Computed values

Sn3SiGe4 (space group Cm), -3% uniaxial strain along [001] | r2SCAN+SOC | N(E) within ~0.2 eV of E_F: 0.068 states/eV per atom
AsGaIn2Sb2 (space group P3m1), -1.5% biaxial strain in the (0001) plane | r2SCAN (remark: without LO-TO splitting) | highest Γ-point phonon frequency: 224 cm^-1
B19 PtTi (space group Pmma) | HSE06 | cell volume per atom: 15.3 Å³/atom [experiment: PtTi (Pm-3m): volume = 16.26 Å³/atom (diffraction)]
orthorhombic yttrium orthoaluminate, at 9 GPa | HSE06+BSE | refractive index at 589 nm including excitonic effects: 2.033 [experiment: YAlO3 (Pnma) at ambient pressure: refractive index = 1.95]
AgAuTe2 (space group C2/m) | PBEsol | formation energy per atom: -0.04 eV per atom
AlKSe2 (space group I-42d) | LDA | calculated energy band gap: 2.56 eV
stannite CuInS4Zn2, +0.8% uniaxial strain along [110] | r2SCANh | calculated smallest direct gap: 1.891 eV
Nb2Ta4W3 (space group P-3m1), on the lattice of Nb2W3Mo4 | PBEsol | N(E) within ~0.2 eV of E_F: 0.849 states/eV per atom
Ga3In5N8 (space group Cm) | PBEsol | cell volume per atom: 13.8 Å³/atom
PbS3TeZn3 (space group Pm) | PBEsol | Θ_D (elastic): 206.7 K
Al2ClCuSe3 (space group Cm) | PBEsol (remark: doubtful) | ε_s: 8.0
Ta2NbPt (space group Fm-3m) | PBEsol | single-crystal elastic constant C44: 104.2 GPa | Drude plasma energy ħω_p averaged over directions: 5.066 eV | ρ × λ (directional average): 8.393 10⁻¹⁶ Ω m² | ν_VRH: 0.330 | polycrystalline longitudinal sound velocity: 4.668 km s⁻¹ | aggregate shear-wave velocity V_S: 2.352 km s⁻¹
InMgRh2 (space group Fm-3m) | r2SCAN (remark: doubtful) | mean Fermi velocity ⟨v_F⟩: 7.337 10⁵ m/s
Mo2PtS6 (space group C2/m), on the lattice of Sn2PtS6 | r2SCAN+rVV10 | N(E) within ~0.2 eV of E_F: 0.369 states/eV per atom
Mg2O7SrTi2 (space group Imm2), -3% uniaxial strain along [100], other dimensions held | PBEsol | strain energy E_s: 10.18 meV/atom | σ_uniaxial (tensile > 0): -10.22 GPa
Na2Fe2OS2 (space group I4/mmm) | LDA | N(E) within ~0.2 eV of E_F: 0.805 states/eV per atom | spin polarization near the Fermi level: -44.80 % | maximum site-projected spin moment: 3.096 μB
Al5Ta3 (space group Pmmm) | MACE-MPA-0 (machine-learned potential) (remark: without LO-TO splitting) | highest Γ-point phonon frequency: 350 cm^-1
AgAl3As2Te2 (space group P-4m2), +0.8% biaxial strain in the (100) plane | r2SCAN (remark: doubtful) | ε_s: 10.0
NiPdO2 (space group I4122) | r2SCAN | polycrystalline longitudinal sound velocity: 5.939 km s⁻¹ | aggregate shear-wave velocity V_S: 2.557 km s⁻¹ | Θ_D (elastic): 385.8 K
InAl3N3As (space group P3m1) | PET-OMat-S (machine-learned potential) | formation energy per atom: -0.57 eV per atom
HfPt3S8 (space group P-3m1) | HSE06 (remark: doubtful: it includes the strain energy of another functional's geometry) | formation energy per atom: -0.77 eV per atom
As2Ba3N8O6P4 (space group P-1), +2.4% uniaxial strain along [001], other dimensions held | PBEsol | lowest zone-centre optic mode frequency (negative when imaginary): 47.26 cm^-1 | mean electronic dielectric constant ε_∞: 4.019 | polarization-averaged long-wavelength refractive index: 2.005
Ta2GeSi3 (space group Cm) | r2SCAN | electron-phonon coupling strength λ: 0.294 | electron mean free path at 300 K: 13.44 nm
MgSe3Te2Zn4 (space group R3m), +2% biaxial strain in the (0001) plane, other dimensions held | HSE06 | calculated smallest direct gap: 1.494 eV | strain energy E_s: 7.537 meV/atom | avg. in-plane stress (+ = tension): 2.200 GPa